First-principles data

| crystal | space group | theory | remark | volume [Å³ per atom] | experiment |
|---|---|---|---|---|---|
| Pt3Zn3AlGe | Amm2 | PBE | - | 15 | - |
| Ti2W2CoCu3 | I4mm | vdW-DF | - | 14 | - |
| ScY2Al2N5 | C2/m | PET-OMat-S (machine-learned potential) | - | 12 | - |
| Zr2N2S | P63/mmc | PBE | doubtful | 15 | volume = 14.47 Å³/atom (diffraction) |